HSE06 predicts that Sr3(BO3)P (space group P63/mmc) has a theoretical VBM–CBM gap of 2.95 eV.

In experiments on NbN (Fm-3m), the volume is 10.57 Å³/atom (diffraction). r2SCAN gives niobium mononitride (space group P-62m) a volume of 11.5 Å3/atom.

r2SCAN gives a (01-11)-oriented Pt3AgSn4 surface (space group P-3m1) an E_vac − EF of 4.39 eV.

r2SCAN predicts that Ti4Pd20AgAu11In4 (space group P4/mmm) (remark: the magnetic order is undecided) has a net spin moment of 0.00 μB/atom.

r2SCAN predicts that the (01-11) surface of YAgZnAs2 (space group P3m1) has a surface energy per unit area of 0.52 J/m^2.

r²SCAN+U predicts that Fe2MoO6 (space group P42/mnm) has a theoretical density of 5.26 g/cc and a decomposition energy (negative if stable) of 43 meV per atom.

r²SCAN+rVV10 with independent particles and HSE06's gap, at 589 nm predicts that Na2Zn11S12 (space group P-4m2) (gap: HSE06, wavelength: 589, thickness: 500) has a refractive index n at 589 nm (below the direct band gap) of 2.35 and a birefringence at 589 nm (if below the direct band gap) of 0.001.

r²SCAN+rVV10 predicts that Ta14S29 (space group P1) has a ΔEf of -1.14 eV atom⁻¹.

HSE06+D3 predicts that NiMo13S26 (space group R3) has a net spin moment of 0.00 μB/atom.

r2SCAN gives CdIn2Zr2S8 (space group Imm2) a rigidity modulus of 22 GPa and a modulus of elasticity of 58 GPa.

r2SCAN predicts that a (011)-oriented Ti3GaN surface (space group Cmcm) has a surface energy per unit area of 2.16 J/m^2.

r2SCAN gives Ba4GaON3 (space group Pbca) a theoretical density of 5.87 g/cc, a decomposition energy (negative if stable) of 50 meV per atom and an E_coh of 4.24 eV atom⁻¹.

HSE06, as a correction to r²SCAN+rVV10 predicts that a (001)-oriented AgCdSCl surface (space group P-4m2) has an ionization energy of the lowest-energy surface (HSE06) of 6.94 eV and a HSE06 electron affinity of 5.55 eV.

r²SCAN+rVV10 predicts that Chevrel-phase MgMo3Se4 (space group P-1) has a theoretical density of 6.54 g/cc, a decomposition energy (negative if stable) of 22 meV per atom and an E_coh of 4.60 eV atom⁻¹.

r2SCAN gives Na5WSbSe8 (space group C2) a theoretical density of 4.06 g/cc, a decomposition energy (negative if stable) of 16 meV per atom and an E_coh of 3.25 eV atom⁻¹.

r2SCAN gives BaLaMgAsO6 (space group P42/mmc) a net spin moment of 0.00 μB/atom.

r2SCAN gives Ba2SrO(O2)2 (space group I4/mmm) a theoretical density of 5.41 g/cc, a decomposition energy (negative if stable) of 48 meV per atom and an E_coh of 4.77 eV atom⁻¹.

r2SCAN gives a (001)-oriented TaNiB2 surface (space group Pnma) (no spin) a surface energy per unit area of 2.95 J/m^2.

r2SCAN gives BaZn(O2)2 (space group I-42d) a net spin moment of 0.00 μB/atom.

r²SCAN, of the electrons alone, at long wavelengths gives BaPa2O6 (space group C2/m) an optical birefringence of 0.069 and a refractive index n of 2.269.

r²SCAN+rVV10 predicts that MgIn3As3Te (space group C2/m) has a volume of 29.3 Å3/atom.

r²SCAN+rVV10 predicts that Ti6ZnSb (space group P-6m2) has a theoretical density of 5.87 g/cc, a decomposition energy (negative if stable) of 28 meV per atom, an E_coh of 4.52 eV atom⁻¹ and a D(EF) of 0.73 per eV per atom.

r²SCAN+U gives Rb2AgFeF6 (space group Fm-3m) a rigidity modulus of 17 GPa and a modulus of elasticity of 47 GPa.

r²SCAN+rVV10 gives BaHfTe2 (space group P63/mmc) a theoretical density of 7.74 g/cc, a decomposition energy (negative if stable) of 316 meV per atom, an E_coh of 4.63 eV atom⁻¹ and a D(EF) of 0.72 per eV per atom.